| formula | symmetry | case | observed | functional | remark | result |
|---|---|---|---|---|---|---|
| In2CrTeO8 | Cmmm, no. 65 | - | - | HSE06 | - | largest local magnetic moment (spin contribution) 2.149 μ_B |
| Ga$_{6}$AlN$_{2}$Sb$_{5}$ | Cm | - | - | PET-OMat-S (machine-learned potential) | - | average volume per atom 23.6 Å³/atom |
| Ir7Zn | Fm-3m | - | - | HSE06 | doubtful | DOS near E$_{F}$ (about ±0.2 eV) 0.701 states/eV per atom |
| Co$_{6}$PdCu intermetallic | Pmm2 | - | - | PET-OMat-S (machine-learned potential) | - | lowest q = 0 optical phonon frequency ν$_{opt}$ (minus sign if imaginary) 79.73 cm^-1 |
| calcium gold arsenide CaAuAs | P6$_{3}$mc | - | - | PBEsol | - | average volume per atom 21.7 Å³/atom |
| barium hafnium selenide Ba$_{4}$Hf$_{3}$Se$_{10}$ | I4/mmm | - | - | r2SCAN+D3(BJ) | - | average volume per atom 29.1 Å³/atom |
| iridium copper nitride IrCuN$_{4}$ | Cmmm | - | - | PBEsol+DMFT | doubtful: the run may have ended in a false, metastable or unconverged electronic or spin state | highest long-lived on-site d-electron moment in the paramagnetic (PM) phase 0.014 μ_B; largest instantaneous d-shell moment m$_{inst}$ 0.654 μ_B; quasiparticle mass enhancement factor m*/m$_{b}$ 1.005 |
| TiPt2Al5 | P2/m | - | - | HSE06 | - | lowest q = 0 optical phonon frequency ν$_{opt}$ (minus sign if imaginary) 54.15 cm^-1 |
| CoPt3GeSi3 | Pm | -1.6% biaxial strain in the (010) plane | - | TPSS | - | DOS near E$_{F}$ (about ±0.2 eV) 0.277 states/eV per atom |
| platinum nickel germanide PtNi$_{3}$Ge$_{2}$ | P-6m2 | - | - | vdW-DF | - | DOS near E$_{F}$ (about ±0.2 eV) 0.628 states/eV per atom |
| TaMo$_{3}$ intermetallic | Immm | -2% axial strain in the [001] direction | - | optB88-vdW | - | DOS near E$_{F}$ (about ±0.2 eV) 0.492 states/eV per atom; mean Fermi speed 7.504 10⁵ m/s |
| ordered CuNbSe$_{0.5}$S$_{2.5}$ | Cm | - | - | SevenNet-0 (machine-learned potential) | - | E$_{f}$ -0.59 eV per atom |
| BaCuTeO$_{6}$ | P-31m | - | - | MACE-MPA-0 (machine-learned potential) | - | E$_{f}$ -1.24 eV per atom |
| cesium yttrium thallium sulfide CsY$_{2}$TlS$_{4}$ | P-6m2 | - | - | r2SCAN | - | average volume per atom 27.6 Å³/atom |
| ordered ZnTe$_{0.25}$S$_{0.25}$Se$_{0.5}$ | Cm | +1.2% axial strain in the [010] direction | - | r2SCAN | - | average volume per atom 23.4 Å³/atom |
| La4ZnCd2HgSi4 | C2 | at 6 GPa | - | HSE06 | - | calculated energy gap 0.00 eV |
| Sr2TaZrO6 | R-3 | - | - | OFR2 | - | average volume per atom 13.4 Å³/atom |
| Na$_{4}$K$_{2}$I$_{5}$Cl | C2/m | under +1.2% shear between [010] and [001] | - | HSE06 | - | mean distance to the closest neighbouring atom 3.165 angstrom; minimum first-shell distance around K 3.090 angstrom; maximum first-shell bond length around potassium 3.486 angstrom |
| NaGaBi intermetallic | C2/m | - | - | PBEsol+D3(BJ) | - | DOS near E$_{F}$ (about ±0.2 eV) 0.112 states/eV per atom |
| CaMgSb | I4/mmm | - | - | HSE06 | - | DOS near E$_{F}$ (about ±0.2 eV) 0.176 states/eV per atom |
| WSnO4 | Pnna | +2.4% shear strain between [010] and [001] | - | r2SCAN | - | electron effective mass m* 2.62 mₑ |
| ScPb2VO6 | P4/mmm | - | - | TPSS | - | calculated energy gap 0.00 eV |
| ordered Sr$_{0.5}$Ca$_{0.5}$PdGa$_{2}$Si | C2 | - | - | r2SCAN+SOC | doubtful: it includes the strain energy of another functional's geometry | E$_{f}$ -0.61 eV per atom |
| Co$_{2}$Al intermetallic | P6$_{3}$/mmc | - | - | MACE-MPA-0 (machine-learned potential) | - | average volume per atom 11.7 Å³/atom |
| C8H6N2S6 | P21/c | at 1.5 GPa | - | r2SCAN+D3(BJ) | without LO-TO splitting | highest phonon wavenumber at q = 0 (without LO–TO splitting) 3177 cm^-1 |
| C$_{4}$H$_{4}$S$_{2}$ | P2$_{1}$ | - | - | rVV10 | - | E$_{f}$ 0.13 eV per atom |
| iron cobalt germanide FeCo$_{5}$Ge$_{2}$ | I4/mmm | - | - | PBEsol | - | E$_{f}$ -0.05 eV per atom |
| YAlO$_{2}$S | P4mm | - | - | LDA | - | average volume per atom 14.0 Å³/atom |
| C$_{5}$H$_{5}$Br$_{2}$N | Pca2$_{1}$ | at 1.5 gigapascals | - | PET-MAD-S 1.6+D3(BJ) (machine-learned potential) | without LO-TO splitting | highest phonon wavenumber at q = 0 (without LO–TO splitting) 3233 cm^-1 |
| manganese iridium oxide MnIr$_{3}$O$_{8}$ | R-3m | +2% axial strain in the [11-20] direction | - | PBEsol+DMFT | - | highest long-lived on-site d-electron moment in the paramagnetic (PM) phase 3.139 μ_B; largest instantaneous d-shell moment m$_{inst}$ 3.321 μ_B |
| SrCu$_{2}$SiS$_{4}$ | I-42m | - | - | MACE-MPA-0 (machine-learned potential) | doubtful: it relaxed to a cell whose proportions differ from the given one's by over 8% | bulk modulus B 54 GPa |
| WN | Pnma | - | WN (P-6m2): volume 10.23 Å³/atom (diffraction) | PBEsol | - | average volume per atom 10.0 Å³/atom |